{"compound": "fluorite CaF2", "method": "HSE06@PBE", "calculated band gap [eV]": 9.5, "measured": "band gap 12.0 eV"}
{"compound": "wurtzite GaP", "system": "+1.8% shear strain between [0001] and [11-20]", "method": "PBE0", "calculated band gap [eV]": 2.9, "measured": "GaP (P63mc): band gap 2.19 eV (nanostructure, film, 10 K, photoluminescence excitation)"}
{"compound": "spinel Ni2GeO4", "method": "PBEsol", "calculated band gap [eV]": 0.6}
{"compound": "trigonal InGaAlAs3", "space_group": "P3m1", "method": "HSE06", "calculated band gap [eV]": 1.0}
{"compound": "orthorhombic MgSnTa2O8", "space_group": "Amm2", "method": "AM05", "calculated band gap [eV]": 2.2}
{"compound": "trigonal CrTaNbC3", "space_group": "P3m1", "method": "MS2", "calculated band gap [eV]": 0.0}
{"compound": "orthorhombic SnGe2O6", "space_group": "C222", "system": "on the lattice of SnSi2O6", "method": "RPBE+D3", "calculated band gap [eV]": 3.1}
{"compound": "alpha-MnTe", "space_group": "P63/mmc", "system": "+2.4% biaxial strain in the (0001) plane", "method": "LDA", "calculated band gap [eV]": 0.0, "measured": "unstrained MnTe (NiAs type, P63/mmc): optical gap 1.3 eV (bulk, p-d transition)"}
{"compound": "monoclinic Sr2RuSnO6", "space_group": "C2/m", "system": "+1% biaxial strain in the (100) plane", "method": "PBE", "calculated band gap [eV]": 0.0}
{"compound": "orthorhombic ZrSnO4", "space_group": "Cmmm", "system": "-3% biaxial strain in the (010) plane, other dimensions held", "method": "GW (G₀W₀@LDA)", "calculated band gap [eV]": 4.5}
{"compound": "trigonal Mg2Sb2O5", "space_group": "P-3m1", "system": "on the lattice of Mn2Sb2O5", "method": "LDA", "calculated band gap [eV]": 0.8}
{"compound": "monoclinic PtPdF8", "space_group": "C2", "system": "-1% uniaxial strain along [100]", "method": "PBE", "calculated band gap [eV]": 0.7}
{"compound": "tetragonal CdI2", "space_group": "P4_2/nmc", "method": "PBEsol+D3(BJ)", "calculated band gap [eV]": 1.9, "measured": "CdI2 (phase not stated): band gap 3.48 eV"}
{"compound": "rhombohedral BaMnO3", "space_group": "R3m", "system": "+3% biaxial strain in the (0001) plane", "method": "HSE06", "calculated band gap [eV]": 3.1}
{"compound": "trigonal Si3H", "space_group": "P-3m1", "system": "+2% biaxial strain in the (0001) plane, other dimensions held", "method": "rev-vdW-DF2", "calculated band gap [eV]": 0.9}
{"compound": "trigonal BeZnO2", "space_group": "P3m1", "method": "PBE", "calculated band gap [eV]": 2.2}
{"compound": "Pd5AlI2", "system": "sheet, +1.5% uniaxial strain in its plane, at right angles to a shortest lattice vector, other dimensions held", "method": "PBE", "calculated band gap [eV]": 0.0}
{"compound": "orthorhombic ordered In0.25Al0.75P0.5As0.5", "space_group": "Pmm2", "system": "+3% biaxial strain in the (010) plane", "method": "PBE0@PBE", "calculated band gap [eV]": 2.4}
{"compound": "Ga2O3", "space_group": "R3m", "method": "HSEsol", "calculated band gap [eV]": 3.6, "measured": "Ga2O3 (C2/m): band gap 4.9 eV (bulk)"}
{"compound": "trigonal Sn3S4Se2", "space_group": "P-3m1", "system": "+1.5% biaxial strain in the (0001) plane", "method": "B3LYP", "calculated band gap [eV]": 1.9}
{"compound": "trigonal CSi3", "space_group": "P3m1", "system": "+0.5% biaxial strain in the (0001) plane", "method": "LDA", "calculated band gap [eV]": 0.0}
{"compound": "anti-CdI2-type Ti2O", "system": "+1.5% biaxial strain in the (0001) plane, other dimensions held", "method": "LDA", "calculated band gap [eV]": 0.0}
{"compound": "3R-CuRhO2", "method": "PBEsol", "calculated band gap [eV]": 0.6, "measured": "band gap 1.9 eV (3-layer polytype, powder, absorption edge in diffuse reflectance)"}
{"compound": "CrFeB2", "space_group": "I41md", "system": "+1% uniaxial strain along [110]", "method": "PBE", "calculated band gap [eV]": 0.0}
{"compound": "monoclinic ordered In0.5Al0.5Sb", "space_group": "Cm", "system": "+1.5% biaxial strain in the (010) plane, other dimensions held", "method": "HSE06@PBE", "calculated band gap [eV]": 0.9}
{"compound": "BaY2CuO5", "space_group": "Immm", "method": "PBEsol", "calculated band gap [eV]": 0.0}
{"compound": "trigonal Ge2Al2Te5", "space_group": "P-3m1", "system": "at 2 GPa", "method": "LDA", "calculated band gap [eV]": 0.0}
{"compound": "Au2AgSn2", "space_group": "I41/amd", "method": "PBEsol", "calculated band gap [eV]": 0.0}
{"compound": "Li5AgTe3", "space_group": "P-62m", "method": "PBE", "calculated band gap [eV]": 0.3}
{"compound": "rhombohedral ordered K0.5Li0.5NbO3", "space_group": "R3m", "system": "-0.8% biaxial strain in the (0001) plane", "method": "SCAN", "calculated band gap [eV]": 2.5}
{"compound": "monoclinic CrPtTe4", "space_group": "P2/m", "system": "at 4 GPa", "method": "LDA", "calculated band gap [eV]": 0.0}
{"compound": "Sn3Pb3Si2", "space_group": "P3m1", "method": "PBE", "calculated band gap [eV]": 0.0}